We ran HSE06 on Li4AlRh3O8 (R-3m) and found that its theoretical energy gap including spin-orbit interaction is 3.36 eV. When Y6GeTe3S2 (C2/m) is calculated with r2SCAN+rVV10, the theoretical energy gap including spin-orbit interaction is 0.00 eV. When Ca2ZnBi2 (Ibam) is calculated with HSE06, the theoretical energy gap including spin-orbit interaction is 0.00 eV. When Mg2Ir2Si3 (C2/m) is calculated with r2SCAN, the theoretical energy gap including spin-orbit interaction is 0.00 eV. When YHfZr2P4 (P2/m) is calculated with r2SCAN, the theoretical energy gap including spin-orbit interaction is 0.00 eV. We ran r2SCAN on TaNb14W (Cmmm) and found that its theoretical energy gap including spin-orbit interaction is 0.00 eV. When Eu3Pt7B2 (R-3m) is calculated with r2SCAN, the theoretical energy gap including spin-orbit interaction is 0.00 eV. We ran r2SCAN on Zr4Pd3Pt (Pm) and found that its theoretical energy gap including spin-orbit interaction is 0.00 eV. We ran r2SCAN on UCu2Si2 (I4/mmm) and found that its theoretical energy gap including spin-orbit interaction is 0.00 eV. As measured, it has a band gap of 0 eV (a metal, no gap). When BaRh2IrGa4 (R-3m) is calculated with r2SCAN, the theoretical energy gap including spin-orbit interaction is 0.00 eV. We ran r2SCAN on Ag5Au2Zn (Pbam) and found that its theoretical energy gap including spin-orbit interaction is 0.00 eV. When MnTa2Se2S4 (Cc) is calculated with r2SCAN+rVV10, the theoretical energy gap including spin-orbit interaction is 0.00 eV.